Ti<sub>2</sub>MnOs [Fm-3m, #225], at 1.5 GPa by GGA-PBE -> net moment 0.12 μB per atom
CdPb<sub>3</sub>Cu<sub>2</sub>O<sub>6</sub> [P4mm, #99] by HSE -> net moment 0.07 μB per atom
SmGd [P6<sub>3</sub>/mmc, #194] by DFT-LDA -> net moment 7.26 μB per atom
Co<sub>3</sub>Zn<sub>2</sub> [R-3m, #166], FM state by GGA-PBEsol -> net moment 0.88 μB per atom
Ba3V2O7 [I4/mmm] by r²SCAN -> net moment 0.00 μB per atom
LaBiRu2O6 [P4/mmm] by r²SCAN -> net moment 0.21 μB per atom
Ca2Ni4Cu2P5 [I4/mmm] by GGA-PBE -> net moment 0.00 μB per atom
TiFeO3 [Cmcm] by GGA-PBEsol -> net moment 0.80 μB per atom
NaV<sub>2</sub>O<sub>5</sub> [Cmcm, #63] by r2SCAN+rVV10 -> net moment 0.12 μB per atom
NiPS<sub>3</sub> [C2/m, #12], biaxially strained by +1.5% in the (001) plane, cell otherwise fixed by LDA+U -> net moment 0.00 μB per atom
NaLiMn<sub>2</sub>S<sub>4</sub> [Pmm2, #25], under biaxial strain of -0.5% in the (001) plane by vdW-DF2 (remark: not the ground state) -> net moment 0.99 μB per atom
Zr<sub>6</sub>Fe<sub>7</sub>Zn<sub>16</sub> [Fm-3m, #225] by GGA-PBE -> net moment 0.45 μB per atom
Sr<sub>2</sub>TiMnO<sub>6</sub> [P4/mmm, #123] by TPSS (remark: not the ground state) -> net moment 0.30 μB per atom
MnFe2Ni3 [Pmmm] by r²SCAN (remark: doubtful: it relaxed to a cell whose proportions differ from the given one's by over 8%) -> net moment 1.95 μB per atom
ilmenite-type MnNiO<sub>3</sub>, +3% uniaxial strain parallel to [1-100] by r²SCAN (remark: not the ground state) -> net moment 1.00 μB per atom [measured: unstrained MnNiO3 (R-3): saturation moment per atom = 0.152 μB (0 K)]
Pb<sub>2</sub>CoZnO<sub>4</sub> [P4/mmm, #123] by revTPSS -> net moment 0.22 μB per atom
NbCo2Cu [P3m1] by GGA-PBEsol -> net moment 0.74 μB per atom
cubic BaFeO3 [Pm-3m] by WC -> net moment 0.72 μB per atom [measured: saturation moment per atom = 0.7 μB (cubic perovskite, powder, in a saturating field, magnetisation)]
Co<sub>2</sub>Cu<sub>2</sub>InAl [P-6m2, #187] by AM05 -> net moment 0.31 μB per atom
NaCoInF6 [P321] by PBE+U -> net moment 0.33 μB per atom
VO<sub>2</sub> [I4/mmm, #139], FM state by GGA-PBEsol -> net moment 0.32 μB per atom
ZrVSe<sub>4</sub> [Pc, #7], under biaxial strain of -0.8% in the (001) plane by DFT-LDA -> net moment 0.17 μB per atom
FeCoNi [P3m1], +3% uniaxial strain along [0001], other dimensions held by GGA-PBEsol -> net moment 1.58 μB per atom [measured: unstrained Fe0.3333Co0.3333Ni0.3333 (alloy, Fm-3m): saturation moment per atom = 1.7 μB (5 K, SQUID magnetometry)]
LiMg<sub>2</sub>Co<sub>3</sub>O<sub>8</sub> [R3m, #160] by LAK -> net moment 0.68 μB per atom
Na<sub>2</sub>PdCrF<sub>7</sub> [Imma, #74] by r²SCAN -> net moment 0.22 μB per atom
Sr<sub>2</sub>ZrRuO<sub>6</sub> [I4/m, #87], lattice parameters set to Sr<sub>2</sub>HfZrO<sub>6</sub> values by r²SCAN -> net moment 0.20 μB per atom
chromium aluminum niobium selenide Cr₂AlNbSe₆ [R3], -0.75% (0001) biaxial strain by r²SCAN -> net moment 0.40 μB per atom
BiFeO<sub>3</sub> [R3c, #161], FM state by GGA-PBEsol -> net moment 0.64 μB per atom [measured: BiFeO3 (perovskite): saturation moment per atom = 0.01 μB (in a saturating field, 5 K, weak ferromagnetism of canted antiferromagnet, epitaxial film, SQUID magnetometry)]
VNbO<sub>4</sub> [I-4m2, #119], -0.75% uniaxial strain parallel to [001] by GGA-PBE -> net moment 0.31 μB per atom
Na<sub>5</sub>MnO<sub>4</sub> [Pmn2<sub>1</sub>, #31], FM state by TPSS -> net moment 0.40 μB per atom
ReSTe [P-6m2, #187], at 4 GPa by PBE+D3(BJ) -> net moment 0.09 μB per atom
Fe3Zn4 [C2/m] by revPBE -> net moment 0.93 μB per atom